Simulation summary

cadmium gallium selenide [P-42m] by HISS (remark: without LO-TO splitting) → ω<sub>max</sub>(Γ) 281 cm⁻¹ [experimental value: CdGa2Se4 (I-4): highest zone-centre phonon = 257 cm⁻¹ (single crystal, room-temperature Raman)]
AlBa<sub>4</sub>Mg [P4/mmm], same cell size and shape as Ba<sub>4</sub>MgIn by HISS (remark: without LO-TO splitting) → ω<sub>max</sub>(Γ) 160 cm⁻¹
MoW<sub>2</sub> [P4/mmm] by PBEsol → basal-plane resistivity due to electron-phonon scattering at 300 K 5.726 μΩ cm, e-ph resistivity at 300 K (I ∥ c) 5.866 μΩ cm, λ<sub>e</sub>-ph 0.319, average distance an electron travels between collisions at 300 K 14.61 nm
Ge<sub>5</sub>S<sub>2</sub>SnTe<sub>4</sub> [Cm], +2% [100] uniaxial strain, lateral dimensions fixed by PET-MAD-S 1.6 (machine-learned potential) → minimum optical phonon frequency ω<sub>min</sub> at the Γ point (imaginary modes negative) 41.27 cm⁻¹
La<sub>2</sub>SbTe [R3m] by vdW-DF-cx → mean density of states in a window of roughly ±0.2 eV centred on E<sub>F</sub> 0.718 states/eV per atom, average Fermi velocity 3.014 10⁵ m/s
F<sub>6</sub>MgNaRb<sub>2</sub> [Fm-3m] by HSE06 → volume per atom 15.6 Å3/atom
AlCa<sub>2</sub>N<sub>4</sub> [I4/mmm] by LDA → volume per atom 11.9 Å3/atom
TaNiIr2 [I-4m2] by r2SCAN+rVV10 (remark: doubtful: it includes the strain energy of another functional's geometry) → formation energy per atom -0.45 eV atom⁻¹
Ba2SrSeO6 [Fm-3m] by HSE06+BSE → E<sub>B</sub> of the lowest-lying direct exciton 1.092 eV, n(589 nm) with excitonic effects 2.014
AlBGa<sub>4</sub>N<sub>6</sub> [R3] by r2SCAN+D4 → effective mass of electrons 0.27 mₑ
CaGe<sub>3</sub>Rh [I4mm] by HSE06 → calculated energy gap 0.00 eV
BaGeRhSr [R3m] by HISS → calculated energy gap 0.00 eV
HgS<sub>4</sub>Te<sub>2</sub>Zn<sub>5</sub> [R3], [11-20], [0001] shear strain component = +4.5% by r²SCAN → minimum optical phonon frequency ω<sub>min</sub> at the Γ point (imaginary modes negative) 40.05 cm⁻¹
Mg2Zn3O5 [Cm] by PBEsol → formation energy per atom -1.93 eV atom⁻¹
Cs<sub>2</sub>F<sub>4</sub>Sr [I4/mmm], biaxially strained by +0.5% in the (001) plane by HSE06 → calculated energy gap 7.58 eV
ordered CdSe<sub>0.8</sub>Te<sub>0.2</sub> [C2/m] by PBEsol → volume per atom 23.4 Å3/atom
ordered Au<sub>2</sub>Sn<sub>0.5</sub>Si<sub>0.5</sub>Bi<sub>2</sub> [Pm] by OFR2 → calculated energy gap 0.00 eV
AgCuGa2 [I-4m2] by PBEsol → calculated energy gap 0.00 eV
4H-silicon carbide [P6<sub>3</sub>mc], biaxially strained by +3% in the (10-10) plane by HSE06 → calculated energy gap 2.75 eV [experimental value: unstrained SiC (4H, P63mc): band gap = 3.26 eV (below 5 K)]
CaYPt2 [P4/mmm] by PBEsol (remark: without LO-TO splitting) → ω<sub>max</sub>(Γ) 237 cm⁻¹
ordered Cs<sub>0.5</sub>Li<sub>0.5</sub>CuBr<sub>2</sub> [I222] by PET-OMAD-S (machine-learned potential) → volume per atom 30.7 Å3/atom
cadmium cyanamide [R-3m], ε_[11-20] = +1.5%, uniaxial by r²SCAN → volume per atom 13.3 Å3/atom [experimental value: unstrained CdCN2 (R-3m): volume = 13.10 Å³/atom (diffraction)]
AlPt<sub>2</sub>Sc [P6<sub>3</sub>/mmc] by PBEsol → mean density of states in a window of roughly ±0.2 eV centred on E<sub>F</sub> 0.604 states/eV per atom, Hill shear modulus 50.32 GPa, Young's modulus (Voigt–Reuss–Hill average) 137.1 GPa, c<sub>11</sub> 234.7 GPa, c<sub>12</sub> 149.9 GPa, c<sub>13</sub> 119.3 GPa
CaCd<sub>2</sub>Cs<sub>2</sub>Te<sub>4</sub> [C2/m] by BEEF-vdW → volume per atom 40.7 Å3/atom